DFT results

## HfIr3 (Pm-3m), at 2 GPa
LDA results
bulk modulus: 333 GPa
expt.: HfIr3 (Pm-3m) at ambient pressure: bulk modulus = 297.9 GPa (sound velocity)

## Ba4Sn (I4/m)
HSE06 results
bulk modulus: 11 GPa

## La2Co3RuGe4 (P-4m2)
r²SCAN results
bulk modulus: 114 GPa

## ordered Sc0.25In0.75N (P-43m)
r²SCAN results
bulk modulus: 142 GPa

## Fe6Co (R-3m)
MEAM (force field) results
bulk modulus: 187 GPa

## Cr3GaC2 (P63/mmc)
r²SCAN results
bulk modulus: 181 GPa

## Sc3FeO6 (Cmc21)
PET-OMat-S (machine-learned potential) results
remark: not the ground state
bulk modulus: 150 GPa

## In2PbC (P63/mmc), cell parameters taken from In2SnC
PBEsol results
bulk modulus: 87 GPa